Formation energy: calculated and measured

### YMg2 (P63/mmc)
| source | value | notes |
|---|---|---|
| MACE-MPA-0 (machine-learned potential) | -0.09 eV/atom | calculated |
| LDA | -0.077 eV/atom | calculated |
| PBE | -0.091 eV/atom | calculated |
| expt. | -42.61 kJ/mol, or -0.1472 eV/atom | formation enthalpy, calorimetry |
| expt. | -36.01 kJ/mol, or -0.1244 eV/atom | formation enthalpy, calorimetry |

### α-U2N3
| source | value | notes |
|---|---|---|
| r²SCAN | -1.669 eV/atom | calculated |
| expt. | -169 kcal/mol, or -1.47 eV/atom | formation enthalpy, 298 K |
| expt. | -169.4 kcal/mol, or -1.469 eV/atom | formation enthalpy, 298 K, dissociation pressure |

### antarcticite (CaCl2·6H2O)
| source | value | notes |
|---|---|---|
| PBEsol | -1.31 eV/atom | calculated |
| r2SCAN+D3 | -1.334 eV/atom | calculated |
| SevenNet-l3i5 (machine-learned potential) | -1.218 eV/atom | calculated |
| r2SCAN+rVV10 | -1.34 eV/atom | calculated |
| expt. | -2609 kJ/mol for CaCl2(H2O)6, or -1.288 eV/atom | formation enthalpy, 298 K |
| expt. | -2625 kJ/mol for CaCl2(H2O)6, or -1.296 eV/atom | formation enthalpy, trigonal |
| expt. | -623.15 kcal/mol for CaCl2(H2O)6, or -1.2868 eV/atom | formation enthalpy, single crystal, 298 K |

### Cs2NaLuCl6 double perovskite (Fm-3m)
| source | value | notes |
|---|---|---|
| PBE0 | -2.305 eV/atom | calculated |
| r²SCAN | -2.456 eV/atom | calculated |
| HSE06 | -2.273 eV/atom | calculated |
| N12 | -2.071 eV/atom | calculated |
| r2SCAN0 | -2.499 eV/atom | calculated |
| PET-MAD-S 1.6+D3(BJ) (machine-learned potential) | -2.532 eV/atom | calculated |
| PBE | -2.17 eV/atom | calculated |
| PBEsol | -2.173 eV/atom | calculated |
| expt. | -2390 kJ/mol, or -2.48 eV/atom | formation enthalpy, ideal cryolite (elpasolite), cubic, single crystal, 298 K, solution calorimetry with thermochemical cycle |

### SO3 (P21/c)
| source | value | notes |
|---|---|---|
| r2SCAN+rVV10 | -1.164 eV/atom | calculated |
| r2SCAN+D4 | -1.15 eV/atom | calculated |
| expt. | -454.5 kJ/mol, or -1.178 eV/atom | formation enthalpy, β, 298 K |

### La4Pb3 (I-43d)
| source | value | notes |
|---|---|---|
| PET-OMat-S (machine-learned potential) | -0.636 eV/atom | calculated |
| PBE | -0.628 eV/atom | calculated |
| r²SCAN | -0.848 eV/atom | calculated |
| r2SCAN+rVV10 | -0.839 eV/atom | calculated |
| PBEsol | -0.644 eV/atom | calculated |
| WC | -0.626 eV/atom | calculated |
| MACE-MPA-0 (machine-learned potential) | -0.636 eV/atom | calculated |
| expt. | -489.1 kJ/mol, or -0.7242 eV/atom | formation enthalpy, 300 K, direct isoperibol calorimetry |
| expt. | -489 kJ/mol, or -0.724 eV per atom | formation enthalpy, give or take 0.022, at 300 K, by direct isoperibol calorimetry |

### LiN3 (C2/m)
| source | value | notes |
|---|---|---|
| BEEF-vdW | -0.111 eV/atom | calculated |
| optB86b-vdW | -0.236 eV/atom | calculated |
| PBEsol | -0.231 eV/atom | calculated |
| PBE | -0.104 eV/atom | calculated |
| PBE0 | -0.042 eV/atom | calculated |
| r²SCAN | -0.162 eV/atom | calculated |
| LDA | -0.507 eV/atom | calculated |
| HSE06 | -0.043 eV/atom | calculated |
| expt. | 10.8 kJ/mol, or 0.028 eV/atom | formation enthalpy, 298 K |

### γ-MnO(OH) (P21/c)
| source | value | notes |
|---|---|---|
| PBE | -1.412 eV/atom | calculated |
| r2SCAN+U+rVV10 | -1.695 eV/atom | calculated |
| r2SCAN+U | -1.69 eV/atom | calculated |
| r²SCAN | -1.707 eV/atom | calculated |
| PBEsol | -1.456 eV/atom | calculated |
| r2SCAN+rVV10 | -1.755 eV/atom | calculated |
| expt. | -577 kJ/mol, or -1.5 eV/atom | formation enthalpy, monoclinic, 298 K |

### V3B4 (Immm)
| source | value | notes |
|---|---|---|
| r2SCAN+D3(BJ)-ATM | -0.891 eV/atom | calculated |
| MS-PBEl | -0.819 eV/atom | calculated |
| r²SCAN | -0.875 eV/atom | calculated |
| HSE06 | -0.943 eV/atom | calculated |
| PET-OMAD-S (machine-learned potential) | -0.881 eV/atom | calculated |
| PBE | -0.827 eV/atom | calculated |
| PET-MAD-S 1.6 (machine-learned potential) | -0.891 eV/atom | calculated |
| PBEsol | -0.881 eV/atom | calculated |
| expt. | -486.6 kJ/mol, or -0.72047 eV/atom | formation enthalpy, 298 K |

### Na2Ti3O7 (P21/m)
| source | value | notes |
|---|---|---|
| HSE06 | -2.892 eV/atom | calculated |
| HSEsol | -2.965 eV/atom | calculated |
| vdW-DF2 | -3.084 eV/atom | calculated |
| r2SCAN+D4 | -3.059 eV/atom | calculated |
| LDA | -3.071 eV/atom | calculated |
| PBE0 | -2.91 eV/atom | calculated |
| PBEsol | -2.83 eV/atom | calculated |
| PET-OMATPES (a learned potential that was trained on r2SCAN), at its own relaxed structure and not DFT's | -2.992 eV/atom | calculated |
| expt. | -3482 kJ/mol, or -3.007 eV/atom | formation enthalpy, 298 K, Kubaschewski's thermochemical tables |
| expt. | -3481.9 kJ/mol, or -3.0073 eV/atom | formation enthalpy, monoclinic, 298 K |
| expt. | -3489.5 kJ/mol, or -3.0138 eV/atom | formation enthalpy, 298 K |

### NpCl3 (P63/m)
| source | value | notes |
|---|---|---|
| r²SCAN | -2.457 eV/atom | calculated |
| N12 | -1.842 eV/atom | calculated |
| PBEsol | -1.711 eV/atom | calculated |
| SevenNet-0+D3(BJ) (machine-learned potential) | -1.797 eV/atom | calculated |
| r2SCAN+U | -2.461 eV/atom | calculated |
| PET-OMat-S+D3(BJ) (machine-learned potential) | -1.973 eV/atom | calculated |
| r2SCAN+rVV10 | -2.534 eV/atom | calculated |
| expt. | -904 kJ/mol, or -2.34 eV/atom | formation enthalpy, hexagonal, 298 K |
| expt. | -896.8 kJ/mol, or -2.3237 eV/atom | formation enthalpy, single crystal, 298 K |

### Mn5Si3 (P63/mcm)
| source | value | notes |
|---|---|---|
| PBEsol | -0.369 eV/atom | calculated |
| PBE | -0.324 eV/atom | calculated |
| HSE06 | -0.119 eV/atom | calculated |
| expt. | -231 kJ/mol, or -0.299 eV/atom | formation enthalpy, 298 K |